Simulation summary

| compound | symmetry | case | theory | remark | top optical phonon [cm⁻¹] | expt. |
|---|---|---|---|---|---|---|
| 4H-Ag | P6$_3$/mmc | +2% biaxial strain parallel to (0001) | HSE06 | without LO-TO splitting | 152 | - |
| Hf$_3$B$_4$ | Immm | - | r2SCAN | without LO-TO splitting | 732 | - |
| AuGaTe$_2$ | I$\bar{4}$2d | at the lattice parameters of AuAlTe$_2$ | PET-MAD-S 1.6 (machine-learned potential) | without LO-TO splitting | 198 | - |
| Ti$_2$MoCu | Fm$\bar{3}$m | - | PBEsol | without LO-TO splitting | 257 | - |
| BaSbAsO$_6$ | P312 | under an applied pressure of 4 GPa | LDA | without LO-TO splitting | 709 | - |
| Zr$_2$NiIn | P4/mmm | - | PBEsol | without LO-TO splitting | 170 | - |
| LaPdAs | F$\bar{4}$3m | - | PBEsol | without LO-TO splitting | 157 | - |
| SrMgZn2 | R-3m | on the lattice of SrMgCu2 | PBEsol | without LO-TO splitting | 319 | - |
| MgHgZn$_2$S$_4$ | R3m | +1.2% biaxial strain parallel to (0001) | PBEsol | without LO-TO splitting | 370 | - |
| BePbS$_2$ | Pmc2$_1$ | - | HSE06 | without LO-TO splitting | 572 | - |
| 8H-ZnS | P63mc | - | r2SCAN | without LO-TO splitting | 342 | ZnS (F-43m): highest zone-centre phonon = 277 cm⁻¹ (Raman scattering at room temperature) |
| MoSi2-type Ti$_2$Pd | - | +0.75% biaxial strain parallel to (110) | PET-MAD-S 1.6 (machine-learned potential) | without LO-TO splitting | 309 | - |
| CuAg2Al | I4/mmm | on the lattice of CuAg2In | PET-MAD-S 1.6 (machine-learned potential) | without LO-TO splitting | 183 | - |
| HfPtCuZn | F$\bar{4}$3m | at the lattice parameters of TaPtCuZn | PET-OMAD-S (machine-learned potential) | without LO-TO splitting | 181 | - |
| Fe$_2$NiPd | Cmmm | - | PET-OMat-S (machine-learned potential) | without LO-TO splitting | 280 | - |
| Ta$_2$CO | P4/mmm | at the lattice parameters of Zr$_2$CO | r2SCAN | without LO-TO splitting | 389 | - |
| NiB | Cmcm | [010], [100] shear strain component = +4.5% | MACE-MPA-0 (machine-learned potential) | without LO-TO splitting | 695 | - |
| BeCdSn$_2$P$_4$ | I$\bar{4}$ | - | PBEsol | without LO-TO splitting | 541 | - |
| SrCaAu$_2$Ga$_2$ | P$\bar{3}$m1 | - | HISS | without LO-TO splitting | 210 | - |
| Cs$_3$KMoWO$_8$ | P3m1 | - | PBEsol | without LO-TO splitting | 929 | - |
| ZnWN2 | P63/mmc | - | PET-OMAD-S (machine-learned potential) | without LO-TO splitting | 735 | - |
| Mg3Hg5S6Se2 | P3m1 | - | r2SCAN | without LO-TO splitting | 382 | - |
| LiClF2 | P63/mmc | - | PET-MAD-S 1.6 (machine-learned potential) | without LO-TO splitting | 563 | - |
| Ca$_2$ZnO$_3$ | Immm | - | PBEsol | without LO-TO splitting | 685 | - |
| Pd$_5$Ge | C2/m | - | PBEsol | without LO-TO splitting | 244 | - |
| Ir$_2$Si | P$\bar{6}$2m | - | HSE06 | without LO-TO splitting | 454 | - |
| K$_2$MgH$_3$F | Immm | +2% biaxial strain parallel to (001) | r2SCAN | without LO-TO splitting | 1130 | - |
| CdGa$_4$Bi$_4$Se | R3m | - | PET-OMAD-S (machine-learned potential) | without LO-TO splitting | 221 | - |
| VWS3Se | P3m1, No. 156 | on the lattice of TaWS3Se | r2SCAN+D3(BJ) | without LO-TO splitting | 420 | - |
| Ni2B | I4/mcm | -1% biaxial strain in the (001) plane | PBEsol | without LO-TO splitting | 517 | - |
| CsRbNa$_2$S$_2$ | P4mm | - | PET-MAD-S 1.6 (machine-learned potential) | without LO-TO splitting | 227 | - |
| NbPtNi4 | F-43m | - | PBEsol | without LO-TO splitting | 429 | - |